First-principles data

Q: What does SCAN+rVV10 give for AlPt<sub>7</sub> (Fm-3m) (remark: doubtful: it includes the strain energy of another functional's geometry)?
A: The ΔE<sub>f</sub> is -0.40 eV atom⁻¹.

Q: What does GGA-PBEsol give for BaSrAu2S2Br2 (P4mm)?
A: The ΔE<sub>f</sub> is -1.19 eV atom⁻¹.

Task: estimate the GGA-PBEsol result for AgVHf (P4/nmm).
Answer: bulk elastic modulus 145 GPa

Q: What does MS1 give for BiIn<sub>2</sub>SbO<sub>8</sub> (Immm)?
A: The ΔE<sub>f</sub> is -1.38 eV atom⁻¹.

Q: What does GGA-PBEsol give for Ga<sub>2</sub>S<sub>3</sub> (Cm) (under uniaxial strain of +1.6% in the [001] direction)?
A: The calculated energy gap is 1.26 eV.
Measurements on unstrained Ga2S3 (monoclinic, Cc) find a band gap of 3.05 eV (single crystal, 300 K, thermoreflectance).

Q: What does rigid-ion Morse (force field) give for ordered Mg<sub>2</sub>Sn<sub>0.5</sub>Si<sub>0.5</sub>O<sub>4</sub> (P3m1)?
A: The V/N is 11.7 Å³/atom.

Q: What does GGA-PBEsol give for MgSbTe<sub>2</sub>I (C2/m)?
A: The Hill-averaged shear modulus G<sub>H</sub> is 15.92 GPa, the E<sub>VRH</sub> is 39.84 GPa, the ν<sub>H</sub> is 0.251, the polycrystalline longitudinal sound velocity is 2.941 km/s and the aggregate shear-wave velocity V<sub>S</sub> is 1.695 km/s.

Q: What does r²SCAN+D3(BJ) give for Xe (P63/mmc) (at 6 GPa)?
A: The calculated energy gap is 7.08 eV.
In the lab, Xe (Fm-3m) at ambient pressure shows a band gap of 9.3 eV (exciton series limit in absorption and reflection).

Task: estimate the PET-OMat-S (machine-learned potential) result for InTa<sub>4</sub>MgC<sub>2</sub> (P-6m2) (remark: without LO-TO splitting).
Answer: top zone-centre optical mode 672 cm-1

Task: estimate the HSE06 result for CuTePSe (R3m).
Answer: calculated smallest direct gap 0.293 eV

Task: estimate the GGA-PBEsol result for GaAu<sub>3</sub> (Pnma).
Answer: V/N 17.5 Å³/atom

Task: estimate the GGA-PBEsol result for AgTa (Pm-3m) (in the unit cell of TaRu).
Answer: spectral reflectance at 589 nm 61.48 %, optical constant n at 589 nm 2.187, optical constant k at λ = 589 nm 3.543, optical constant n at 193 nm 2.413 and optical constant k at λ = 193 nm 2.327

Task: estimate the HSE06 result for D0a Ni<sub>3</sub>Mo (+2.4% equibiaxial strain in (001), other strain components zero).
Answer: D(E) averaged from about 0.2 eV below to about 0.2 eV above E<sub>F</sub> 0.474 states/eV per atom, energy difference ΔE with respect to the unstrained lattice 22.24 meV per atom and mean in-plane stress σ<sub>∥</sub> (positive = tensile) 12.33 GPa

Q: What does r²SCAN give for Sc<sub>2</sub>PSe (Pmmn) ((001) biaxial strain, ε = -0.75%)?
A: The V/N is 19.4 Å³/atom.

Task: estimate the BEEF-vdW result for GaNiW<sub>6</sub> (Pm-3).
Answer: ΔE<sub>f</sub> 0.12 eV atom⁻¹

Task: estimate the WC result for Al<sub>4</sub>Mn (I4/m).
Answer: D(E) averaged from about 0.2 eV below to about 0.2 eV above E<sub>F</sub> 0.515 states/eV per atom, spin polarization near E<sub>F</sub> -27.98 % and max. atomic spin moment m<sub>s</sub> 1.442 Bohr magnetons